Simulation summary

compound & space group & case & theory & result & measured \\
\hline
SnGe5SeTe5 & Cm & - & HSE06 hybrid DFT & calculated smallest direct gap 0.853 eV & - \\
F6 Na1 Ta1 & P4$_{2}$/mcm, #132 & - & LDA (VWN) & calculated smallest direct gap 6.230 eV & - \\
Pb5S2SeTe2 & C2/m & - & WC & calculated smallest direct gap 0.546 eV & - \\
Ba1 O6 Pb1 Ti2 & Amm2, #38 & +2.4% axial strain in the [010] direction & r2SCAN meta-GGA & calculated smallest direct gap 3.043 eV & - \\
Li10 P2 Se12 Si1 & P4$_{2}$mc, #105 & -0.5% axial strain in the [100] direction & HSE06 hybrid DFT & calculated smallest direct gap 2.563 eV; energy relative to the unstrained cell 0.047 meV/atom; uniaxial stress, positive in tension -0.135 GPa & - \\
Ba3 O9 Sr1 Ta2 & P-3m1, #164 & - & HSE06 hybrid DFT & calculated smallest direct gap 5.079 eV & - \\
Au2BeSiTeSe3 & P1 & in the BeAg2SiTeSe3 lattice & r2SCAN meta-GGA & calculated smallest direct gap 1.233 eV & - \\
Ag2 Be1 Si1 Te4 & I-42m, #121 & - & HSE06 hybrid DFT & calculated smallest direct gap 0.917 eV & - \\
AgVF6 & R-3 & - & TM & calculated smallest direct gap 0.986 eV & - \\
Ba1 Bi1 La1 O6 Sr1 & Cm, #8 & lattice parameters set to BaSrLaTaO$_{6}$ values & B1WC & calculated smallest direct gap 4.005 eV; median energy of the optical transitions 9.536 eV & - \\
Br3 F1 H2 Y2 & P3m1, #156 & lattice parameters set to Sc$_{2}$H$_{2}$FBr$_{3}$ values & MN12-SX & calculated smallest direct gap 4.618 eV & - \\
Ge2SeTe & Pmn21 & - & GW (G0W0@PBEsol) & calculated smallest direct gap 0.916 eV & - \\
S & C2/c & +0.75% biaxial strain in the (100) plane & HSE06+D3 & calculated smallest direct gap 3.413 eV; hole mass (harmonic mean over directions) 2.141 m_e; energy relative to the unstrained cell 0.008 meV/atom; mean in-plane stress, positive in tension 0.044 GPa & - \\
AlGa3N4 & Pmm2 & - & HSE06 hybrid DFT & calculated smallest direct gap 3.539 eV & AlGa3N4 (alloy, P63mc): band gap 3.95 eV (film, 106 nm, 300 K, spectroscopic ellipsometry) \\
Br3 Sb1 & P-31m, #162 & - & HSE06 hybrid DFT & calculated smallest direct gap 2.759 eV & - \\
C$_{20}$H$_{8}$S$_{2}$ & P2$_{1}$/c, #14 & at p = 1.5 GPa & HSE06+D3(BJ) & calculated smallest direct gap 2.442 eV & - \\